DFT results

PdNi3Si4 in Pm, No. 6; MACE-MPA-0 (machine-learned potential); polycrystalline shear modulus in the Voigt-Reuss-Hill approximation 69.69 GPa; VRH Young's modulus 182.4 GPa
Pd3Hg in Pm-3m, No. 221; PET-OMAD-S (machine-learned potential); polycrystalline shear modulus in the Voigt-Reuss-Hill approximation 33.84 GPa; VRH Young's modulus 94.78 GPa; C11 175.7 GPa; C12 150.2 GPa; C44 63.61 GPa; ν (Hill average) 0.401
Ni2AgInSb in P3m1, No. 156; MACE-MPA-0 (machine-learned potential); polycrystalline shear modulus in the Voigt-Reuss-Hill approximation 39.77 GPa; VRH Young's modulus 104.1 GPa; C11 146.7 GPa; C12 80.45 GPa; C13 51.02 GPa; C33 158.2 GPa
GaAlPSb in Pmm2; LDA; polycrystalline shear modulus in the Voigt-Reuss-Hill approximation 38.83 GPa; VRH Young's modulus 98.49 GPa; ν (Hill average) 0.268; empirically estimated Vickers hardness 5.863 GPa; polycrystalline P-wave velocity 5.308 km/s
In2GaSbAs2 in Imm2, No. 44; PET-OMat-S (machine-learned potential); polycrystalline shear modulus in the Voigt-Reuss-Hill approximation 26.05 GPa; VRH Young's modulus 65.98 GPa
GaP in R-3m, No. 166; PBE; polycrystalline shear modulus in the Voigt-Reuss-Hill approximation 50.01 GPa; VRH Young's modulus 121.0 GPa; E − EWZ 119.8 meV atom⁻¹; ν (Hill average) 0.210; empirically estimated Vickers hardness 7.552 GPa; vs experiment: GaP (F-43m): shear modulus 55.3 GPa (isotropic average of measured elastic constants), Young's modulus 140 GPa, Poisson's ratio 0.31 (single crystal), Knoop hardness 9.45 GPa (25 g load, varies by ±1550 MPa with indenter orientation)
SrAlGeH in P3m1, No. 156; PET-OMat-S+D3(BJ) (machine-learned potential); polycrystalline shear modulus in the Voigt-Reuss-Hill approximation 44.13 GPa; VRH Young's modulus 103.5 GPa; C11 142.9 GPa; C12 35.45 GPa; C13 23.90 GPa; C33 62.73 GPa
CaMgPt3O8 in R3m, No. 160; MACE-MPA-0 (machine-learned potential); polycrystalline shear modulus in the Voigt-Reuss-Hill approximation 38.94 GPa; VRH Young's modulus 105.3 GPa; C11 220.4 GPa; C12 109.8 GPa; C13 68.94 GPa; C33 159.4 GPa
SrHgBr3 in R3c, No. 161; PET-MAD-S 1.6 (machine-learned potential); polycrystalline shear modulus in the Voigt-Reuss-Hill approximation 6.40 GPa; VRH Young's modulus 17.72 GPa; C11 31.24 GPa; C12 21.80 GPa; C13 22.60 GPa; C33 33.44 GPa
CoPdGeSi in Pm; PET-OMat-S (machine-learned potential); polycrystalline shear modulus in the Voigt-Reuss-Hill approximation 64.00 GPa; VRH Young's modulus 168.4 GPa
MgCu3S3Se in Pm, No. 6; PET-MAD-S 1.6 (machine-learned potential); polycrystalline shear modulus in the Voigt-Reuss-Hill approximation 14.32 GPa; VRH Young's modulus 40.37 GPa
HfTi2Ni2Si3 in Pm; PET-OMat-S (machine-learned potential); polycrystalline shear modulus in the Voigt-Reuss-Hill approximation 48.94 GPa; VRH Young's modulus 129.9 GPa; ν (Hill average) 0.327; polycrystalline P-wave velocity 5.317 km/s; shear sound speed (polycrystalline) 2.697 km/s; Debye temperature (elastic) 367.5 K